Calculated properties

Calculations on thortveitite (scandium disilicate) (space group C2/m, monoclinic) with B3LYP yield a calculated VBM–CBM gap of 6.48 eV.

With vdW-DF, we obtain for B3N2Sb (space group P-6m2) (remark: doubtful) a density of states within about 0.4 eV of the Fermi energy of 0.153 states/eV per atom.

With PBE+D3(BJ), we obtain for SnPtSe4 (space group C2/m) (-1.2% biaxial strain in the (100) plane) an energy relative to the unstrained structure of 2.263 meV atom⁻¹ and a mean in-plane stress (negative in compression) of -1.397 GPa.

Calculations on orthorhombic CuTaS<sub>3</sub> (space group Amm2, orthorhombic) with PET-OMAD-S (machine-learned potential) yield a formation energy per atom of -0.52 eV per atom.

Calculations on trigonal GaAlNSb (space group P3m1, trigonal) with rVV10 yield a formation energy per atom of -0.09 eV per atom.

With PW91, we obtain for orthorhombic In<sub>3</sub>GaP<sub>3</sub>As (space group Pmm2, orthorhombic) (+2.4% biaxial strain in the (001) plane) an average volume per atom of 26.2 Å3/atom.

Calculations on trigonal WTeSO<sub>9</sub> (space group P3m1, trigonal) with DFT-PBE yield a mass density of 5.534 g/cm^3, a mean distance to the closest neighbouring atom of 1.745 Å, a lattice constant a of 5.184 Å, a cell parameter along the c axis of 6.284 Å and an average nearest-neighbor distance at the 6-coordinate S site of 1.668 Å.

Calculations on cubic CsKTe (space group F-43m, cubic) with PET-OMAD-S+D3(BJ) (machine-learned potential) yield an average volume per atom of 47.8 Å3/atom.

Calculations on tetragonal FeNiSi<sub>4</sub> (space group P4/mmm, tetragonal) with PET-OMat-S (machine-learned potential) yield an average volume per atom of 13.0 Å3/atom.

With DFT-PBEsol, we obtain for monoclinic Ge<sub>3</sub>Sn (space group C2/m, monoclinic) an average volume per atom of 25.7 Å3/atom.

With Stillinger-Weber (force field), we obtain for tetragonal Zn<sub>2</sub>SSe (space group P-4m2, tetragonal) (+1% biaxial strain in the (001) plane) (remark: without LO-TO splitting) a top zone-centre optical mode of 436 cm^-1.

With PBE+D3(BJ), we obtain for wurtzite GaN (space group P63mc) a calculated VBM–CBM gap of 1.96 eV. When GaN (P63mc) is measured, the band gap is 3.4 eV (wurtzite, optical).

Calculations on Sb4Se3S3 (space group Pmn21) (-1.6% biaxial strain in the (010) plane) with PBE0@PBE (remark: doubtful: the k-points may have missed a band edge, or a crossing of bands) yield a calculated VBM–CBM gap of 1.94 eV. Experiment gives Sb4Se3S3 (alloy, Pnma) a band gap of 1.33 eV (nanostructure, optical absorption).

With DFT-PBE, we obtain for orthorhombic SiGe (space group Amm2, orthorhombic) (+2.4% biaxial strain in the (100) plane) a longest Si–X distance (X = first-shell neighbor) of 2.492 Å and a strain along the (100) plane normal of -0.922 %.

Calculations on α-germanium monosulfide (-1.5% biaxial strain in the (100) plane) with GLLB-SC yield an electron band mass of 0.26 mₑ.

With DFT-PBE, we obtain for orthorhombic CuInSTe (space group I2<sub>1</sub>2<sub>1</sub>2<sub>1</sub>, orthorhombic) (+1.2% shear strain between [100] and [010]) an energy relative to the unstrained structure of 0.365 meV atom⁻¹ and a shear stress of 0.371 GPa.